Simulation summary

VRuAs (space group #216)
functional: DFT (r2SCAN)
atomic volume: 15.8 Å^3/atom

K2NaAlAs2 (space group Ibam)
functional: r²SCAN+rVV10
atomic volume: 26.6 Å^3/atom

Ca4IrO6 (space group #167)
functional: DFT (r2SCAN)
atomic volume: 12.7 Å^3/atom
experimental value: volume 12.59 Å³/atom (293 K, diffraction)

bismuth selenide bromide (space group #62)
functional: r²SCAN+rVV10
atomic volume: 29.8 Å^3/atom

black elemental phosphorus
functional: r²SCAN+rVV10
atomic volume: 19.7 Å^3/atom
experimental value: volume 19.03 Å³/atom (293 K, diffraction)

Tl2WCl6 (space group #139)
functional: r²SCAN+U+rVV10
atomic volume: 26.1 Å^3/atom

Ba8Bi4H2O (space group I4/mmm)
functional: r²SCAN+rVV10
atomic volume: 34.8 Å^3/atom

SnNb3(PO4)6 (space group R3)
functional: DFT (r2SCAN)
atomic volume: 14.3 Å^3/atom

thorium oxide telluride (space group #129)
functional: DFT (r2SCAN)
atomic volume: 24.4 Å^3/atom
experimental value: volume 21.47 Å³/atom (diffraction)

zinc selenite (space group #62)
functional: DFT (r2SCAN)
atomic volume: 11.5 Å^3/atom
experimental value: ZnSeO3 (Pbca): volume 13.40 Å³/atom (diffraction)

Pb2Bi2Se5 (space group P-3m1)
functional: r²SCAN+rVV10
atomic volume: 29.0 Å^3/atom

Ag2AlSbTe4 (space group #82)
functional: r²SCAN+rVV10
atomic volume: 33.4 Å^3/atom

BaAs (space group #189)
functional: r²SCAN+rVV10
atomic volume: 35.8 Å^3/atom

Sr5Cr5O14 (space group R-3m)
functional: r²SCAN+U
atomic volume: 12.6 Å^3/atom

hafnium titanate (space group #119)
functional: DFT (r2SCAN)
atomic volume: 12.7 Å^3/atom

Sr2YMoO6 (space group #12)
functional: r²SCAN+U
atomic volume: 14.0 Å^3/atom